DFT results

1. Cu2Mg3O5 (space group C2/m): r²SCAN+U largest atomic magnetic moment 0.57 μB, spontaneous magnetization 0.00 T, energy by which FM order is favored over the best competing order -173 meV per magnetic atom
2. Ba₃Ga₄Zn₂ (space group P6̄m2, hexagonal): r²SCAN+rVV10 largest atomic magnetic moment 0.06 μB, spontaneous magnetization 0.01 T, magnitude of the spin polarisation P at the Fermi energy 16 %, energy by which FM order is favored over the best competing order 5 meV per magnetic atom
3. sodium ferrite (space group P6₃/mmc, hexagonal): r²SCAN+U largest atomic magnetic moment 4.02 μB, spontaneous magnetization 0.00 T, energy by which FM order is favored over the best competing order -2 meV per magnetic atom [observed: NaFeO2 (R-3m): saturation moment per atom 1.25 μB (in a saturating field, pulsed-field magnetization to 25 T); NaFeO2 (β, Pna21): ordered moment 4.2 μB (for Fe, 290 K)]
4. CrFS (space group Pmmn, orthorhombic): r²SCAN+rVV10 (remark: the magnetic order is undecided) largest atomic magnetic moment 2.51 μB, spontaneous magnetization 0.00 T, energy by which FM order is favored over the best competing order 0.0 meV per magnetic atom